TaBiP2O10 (Pm) by PBE -> formation energy per atom -1.55 eV atom⁻¹
In4Se3S, sheet, +4% biaxial strain in its plane by PBE -> CBM effective mass 0.18 m0
Zr2Cu (I4/mcm) by PET-OMat-S (machine-learned potential) -> mean atomic volume 19.1 A^3/atom; vs expt.: Zr2Cu (I4/mmm): volume 19.33 Å³/atom (diffraction)
SrFeCO2 (P4/mmm), ε_[001] = -0.75%, uniaxial by RPBE -> total magnetic moment per atom 0.35 μB/atom
EuPdPtAs2 (P4/nmm), -3% biaxial strain parallel to (001) by PBE -> calculated band gap 0.00 eV
LiC (Immm) by SCAN (remark: doubtful) -> lowest q = 0 optical phonon frequency ν_opt (minus sign if imaginary) 318.2 cm⁻¹
Ga3Ge2 (P4/mbm) by PBEsol -> calculated band gap 0.00 eV
TiTa2NbSi8 (Pmm2) by PBE -> formation energy per atom -0.37 eV atom⁻¹
GaAlAsSb (Pmm2) by PBEsol -> lowest q = 0 optical phonon frequency ν_opt (minus sign if imaginary) 62.79 cm⁻¹
NbSiCSn (R3m) by r2SCAN+rVV10 -> density of electronic states g(E) within roughly 0.2 eV on either side of the Fermi level 0.632 states/eV per atom
MoRuSi (F-43m) by PBE (remark: without LO-TO splitting) -> top zone-centre optical mode 303 cm⁻¹
orthorhombic nickel monosilicide (Pnma), +0.8% biaxial strain parallel to (001) by PET-OMat-S (machine-learned potential) (remark: doubtful: it relaxed to a cell whose proportions differ from the given one's by over 8%) -> mean atomic volume 12.2 A^3/atom; vs expt.: unstrained NiSi (Pnma): volume 12.15 Å³/atom (diffraction)
lithium nitride hydride (I41/a), +1% biaxial strain parallel to (100) by PBEsol -> m_h* (harmonic average over directions) 2.211 m0, strain energy 0.249 meV per atom, average in-plane stress (tensile positive) 0.655 GPa
MgHg5S3Se3 (P3m1) by SevenNet-0 (machine-learned potential) -> mean atomic volume 28.3 A^3/atom
Sc4GaN5 (C2/m) by PBEsol -> B_0 213 GPa
ZrWAg2S4 (P3m1), at 1 GPa by PBE+D3(BJ) -> volume change -1.166 %
BaCaSb4 (Pm) by PET-OMat-S (machine-learned potential) -> mean atomic volume 33.0 A^3/atom
Hf3GeO8 (P4/mmm) by PBE -> mean atomic volume 10.6 A^3/atom
BaCaF2Cl2 (R3m) by SevenNet-l3i5 (machine-learned potential) -> elastic stiffness coefficient c44 10.84 GPa
gold by r2SCAN -> mean atomic volume 17.5 A^3/atom; vs expt.: volume 16.96 Å³/atom (diffraction)
LiCo6Bi4 (P-6m2) by MACE-MPA-0 (machine-learned potential) (remark: without LO-TO splitting) -> top zone-centre optical mode 259 cm⁻¹
GeTi2SnO6 (Fm-3m) by PBEsol -> m_h* (harmonic average over directions) 0.381 m0
Ni2PI (Pmn21) by WC -> density of electronic states g(E) within roughly 0.2 eV on either side of the Fermi level 0.598 states/eV per atom
Li2PbGeS4 (I-4) by PBEsol -> calculated minimum vertical band gap 1.690 eV